Calculated properties

Formula  Symmetry  Case  Functional  Remark  Result  measured
barium tantalum zirconium oxide (Ba2TaZrO6)  P4/mmm, #123  neutral Ba-site vacancy (VBa), 30-atom cell, from the pure elements  optB88-vdW  doubtful: it includes the strain energy of another functional's geometry  formation enthalpy 2.30 eV  -
Si2CGe(11-20) surface  R3m, #160  5.3 Å film  PET-OMat-S (machine-learned potential)  -  surface energy γ 1.20 J m-2  -
ScInSi2O7  C2  -  PBE  -  formation energy per atom -2.68 eV atom⁻¹  -
magnesium metasilicate  -  thin (100)-oriented layer, about 10 Å thick (on the ordered crystal's own axes), with Sn for the outermost Si  revTPSS  -  CBM depth below vacuum 3.84 eV  -
Ga3As2Bi  I-4m2  (100) surface, 8.5 Å film  PBEsol+D3(BJ)  -  CBM depth below vacuum 3.95 eV  -
gold copper aluminum oxide (AuCuAl2O4)  P-6m2, #187  neutral O-site vacancy (VO) (next to 3 Al and 1 Cu), 32-atom cell, from the pure elements  SevenNet-l3i5 (machine-learned potential)  -  formation enthalpy 5.16 eV  -
CsCl-type thallium(I) iodide(110) surface  Pm-3m, #221  14.9 Å film  r2SCAN  -  surface energy γ 0.14 J m-2  -
Sc6Se3Te2S4  -  sheet  PBE  -  VBM depth below vacuum 6.17 eV  -
Pt-Sn compound PtSn4  Ccce, #68  (110) surface plane, 8.4 Å film  r2SCAN  -  work function 4.30 eV  PtSn4 (orthorhombic PtSn4, Ccce): work function = 4.7 eV (film, (010) face, photoemission secondary electron cut-off)
Zn3S2Se(11-20) surface  P3m1, #156  7.7 Å film  PBEsol  -  VBM depth below vacuum 5.92 eV  -
scandium gallium aluminum nitride (Sc2GaAlN4)  Cm, #8  -  PBE  -  theoretical density 4.847 g/cm3; average nearest-neighbor distance 2.121 Å; a-axis length 10.21 Å; unit cell dimension b 3.081 Å; length of lattice vector c 5.353 Å; angle β between the conventional lattice vectors a and c 99.17 degrees  -
NaCl-type tin monoselenide  -  neutral Se-site vacancy (VSe), 32-atom cell, Sn-rich  MACE-MPA-0 (machine-learned potential)  -  formation enthalpy 0.95 eV  -
stannite Cu2HgSnSe4  I-42m, #121  -  r2SCAN  -  calculated highest occupied to lowest unoccupied eigenvalue gap 0.000 eV  -
Ge2PbC3  P3m1, #156  -  PBE  -  average DOS within approximately ±0.4 eV of the Fermi level 0.217 states/eV per atom  -
Sn2GeSi  P-4m2  under +0.5% of biaxial strain in the (001) plane  PBEsol  -  calculated highest occupied to lowest unoccupied eigenvalue gap 0.000 eV  -
SnGe  Pmma  -  r2SCAN  -  calculated E_gap 0.00 eV  -